FeSO4 (Cmcm): theory against experiment

Density. Calculations give 3.784 g/cm³ with GGA-PBEsol. Experiment gives 3.65 g/cm³ (α, CrVO4 type, powder, X-ray density).

Formation energy. Calculations give -1.28 eV/atom with GGA-PBEsol. Experiment gives -932 kJ/mol, or -1.61 eV/atom (formation enthalpy, powder, 298.15 K, enthalpy of solution).